Simulation summary

PBEsol run on beryllium peroxide (BeO2) (Pa-3, No. 205) finished: volume = 6.5 Å³ per atom
AM05+U run on Au1 Te2 Y1 (P-3m1, No. 164) (remark: doubtful: the cell is unstable against strain in DFT) finished: elastic constant C11 = 82.75 GPa, elastic constant C12 = 44.33 GPa, elastic constant C13 = 51.05 GPa, elastic constant C33 = 109.8 GPa, elastic constant C44 = 2.18 GPa
WC run on FeCoPdNi (P2/m), +0.5% biaxial strain in the (001) plane finished: density of states within about 0.2 eV of the Fermi level = 0.925 states/eV per atom, mean Fermi velocity = 3.178 10⁵ m/s, spin polarisation near the Fermi level = -68.50 %, largest spin moment on one atom = 2.909 μB, energy relative to the unstrained cell = 0.886 meV/atom, mean in-plane stress, positive in tension = 2.212 GPa
MACE-MPA-0 (machine-learned potential) run on Cr1 Nb1 Pt6 (P4/mmm, No. 123) finished: volume = 15.6 Å³ per atom
r²SCAN+D3(BJ) run on Hf2TiS6 (R-3), at 2 GPa finished: median energy of the optical transitions = 3.550 eV
r2SCAN run on Co2 Sc2 Zr3 (C2/m, No. 12), under 6 GPa pressure finished: computed band gap = 0.00 eV
r2SCAN run on In8 Rh1 U2 (P4/mmm, No. 123) (remark: not the ground state) finished: density of states within about 0.4 eV of the Fermi level = 0.475 states/eV per atom, spin polarisation near the Fermi level = 14.10 %, largest spin moment on one atom = 2.540 μB [observed: ordered moment 1.7 μB (single crystal, for U, single-crystal neutron diffraction)]
rev-vdW-DF2 run on SiH4 (C2/c), at 4 GPa (remark: doubtful: two programs disagree under rev-vdW-DF2) finished: volume = 9.0 Å³ per atom
r2SCAN run on Ge3 Sc4 Si1 (P-1, No. 2), P-1-ordered, unlike-pair fraction 50% finished: density of states within about 0.4 eV of the Fermi level = 0.478 states/eV per atom, energy relative to the Cm order = -0.432 meV/atom
GFN1-xTB (tight binding) run on Bi4 Sn1 Te4 (C2/m, No. 12) (remark: doubtful: it relaxed to a cell whose proportions differ from the given one's by over 8%) finished: volume = 30.1 Å³ per atom
HSE06 run on Al1 Co4 Mn2 Sn1 (R-3m, No. 166) (remark: doubtful) finished: volume = 14.2 Å³ per atom
PBEsol run on Cd4 Mg1 Se5 (I-4, No. 82) finished: lattice constant a = 9.579 Å, lattice constant c = 6.058 Å, density = 5.191 g/cm³, mean distance to the nearest neighbour = 2.603 Å